MnCoGa₄ (No. 131) | DFT-r2SCAN | E_f -0.10 eV/atom
Mg₂Ir₂Ge (No. 15) | DFT-r2SCAN | incompressibility 117 GPa
Ca₂Mn₃Sb₂O₁₂ (No. 146) | DFT-r2SCAN (remark: the magnetic order is undecided) | max. atomic moment 4.08 μ_B | net magnetization 0.05 T | ferromagnetic stabilization energy relative to the lowest competing magnetic order -18 meV per magnetic atom
KCd₄Tl (No. 65) | DFT-r2SCAN | mean atomic volume 27.7 Å³/atom
MnAu2Zn (Fm-3m) | DFT-r2SCAN | magnetic moment per atom 1.07 μB per atom [expt.: MnAu2Zn (B2, Pm-3m): saturation moment per atom 1.15 μB]
ScPd₂ (No. 139) | DFT-r2SCAN | E_f -0.80 eV/atom
Zn3In2S6 (P3m1) | r2SCAN+rVV10 | ρ_calc 4.38 g/cm^3 | ΔE vs. competing phases 79 meV per atom | cohesive energy E_c 3.43 eV/atom [expt.: Zn3In2S6 (hexagonal): density 4.23 g/cm³]
KYBe₄N₄ (No. 140) | DFT-HSE06 | computed E_gap 2.45 eV
Fe2TeO6 (P42/mnm) | r2SCAN+U+rVV10 | mean atomic volume 10.7 Å³/atom [expt.: volume 10.69 Å³/atom (diffraction)]
Cs2BeSiO4 (Cmc21) | DFT-HSE06 | computed smallest direct band-gap energy E_g,dir 6.20 eV
KNiInF₆ (No. 33) | r2SCAN+U | max. atomic moment 1.76 μ_B | net magnetization 0.00 T | ferromagnetic stabilization energy relative to the lowest competing magnetic order -1 meV per magnetic atom
NbSn₂ (No. 180) | DFT-r2SCAN | E_f -0.08 eV/atom
Ir₂Pt₆B (No. 139) | DFT-PBE | computed E_gap 0.00 eV
CaHfF₆ (No. 163) | DFT-r2SCAN | ρ_calc 4.08 g/cm^3
Na2CuCoF6 (P21/c) | DFT-r2SCAN | magnetic moment per atom 0.00 μB per atom
AlPuO₂(OH)₄·2H₂O (No. 5) | r2SCAN+rVV10 | ρ_calc 4.84 g/cm^3 | cohesive energy E_c 4.45 eV/atom
LiSrP (No. 62) | r2SCAN+rVV10 | E_f -1.16 eV/atom
LiBiAc2I6 (Cm) | r2SCAN+D4 | magnetic moment per atom 0.00 μB per atom
KAsF6 (P-31c) | r2SCAN, harmonic | r2SCAN frequency of the lowest optical mode at Γ (negative values denote imaginary frequencies) -26 cm-1 | highest optical phonon frequency at the Gamma point calculated with r2SCAN without LO/TO splitting 734 cm-1 | lowest phonon frequency at cell-doubling wave vectors from r2SCAN (negative values denote imaginary modes) -31 cm-1 | largest-magnitude imaginary frequency in the r2SCAN phonon spectrum (shown as negative, 0 if none) -31 cm-1 | r²SCAN maximum phonon frequency ω_max 735 cm-1 [expt.: KAsF6 (R-3): highest zone-centre phonon 703 cm⁻¹ (powder, infrared absorption)]
RaMnO(BO₃) (No. 62) | r2SCAN+U+rVV10 (remark: the magnetic order is undecided) | max. atomic moment 3.28 μ_B | net magnetization 0.51 T | ferromagnetic stabilization energy relative to the lowest competing magnetic order 0.0 meV per magnetic atom
ordered Ga₀.₆Al₀.₄As (No. 44) | DFT-HSE06 | computed E_gap 1.90 eV [expt.: Ga0.6Al0.4As (alloy, F-43m): band gap 1.92 eV (film, 296 K, band-edge photoluminescence peak energy, composition by AES)]
SnSe (No. 156) | DFT-HSE06 | computed smallest direct band-gap energy E_g,dir 1.10 eV [expt.: SnSe (orthorhombic (GeS-type, Pnma)): smallest direct gap 1.07 eV (single crystal, 20 K, photoreflectance)]
CaCo₄B (No. 191) | DFT-r2SCAN | mean atomic volume 12.6 Å³/atom
AgAs₂P₂Br (No. 2) | DFT-r2SCAN | mean atomic volume 24.9 Å³/atom
PbIn₂Se₄ (No. 66) | DFT-HSE06 | computed smallest direct band-gap energy E_g,dir 2.54 eV
orthorhombic perovskite KHgF₃ | DFT-r2SCAN | magnetic moment per atom 0.00 μB per atom
CsRh₄Zn₂P₂ (No. 123) | DFT-r2SCAN | E_f -0.63 eV/atom
Ru₃O₅F (No. 31) | DFT-PBE | E_f -1.08 eV/atom
CoS (No. 136) | DFT-r2SCAN | max. atomic moment 2.12 μ_B | net magnetization 0.00 T | ferromagnetic stabilization energy relative to the lowest competing magnetic order -202 meV per magnetic atom
CsTlCl3 (Fm-3m) | DFT-r2SCAN | incompressibility 20 GPa
TiTeI (No. 186) | r2SCAN+rVV10 (remark: the magnetic order is undecided) | magnetic moment per atom 0.33 μB per atom
PdPt₄Ga₃ (No. 55) | DFT-PBE | incompressibility 175 GPa